DFT results

At the DFT (LDA) level, BiSeI (P6₃mc) shows a ΔHf of -0.66 eV/atom. Experimentally, BiSeI (Pnma) has a formation enthalpy of -102.7 kJ/mol, or -0.3548 eV/atom (powder, 298 K, EMF of concentration cells).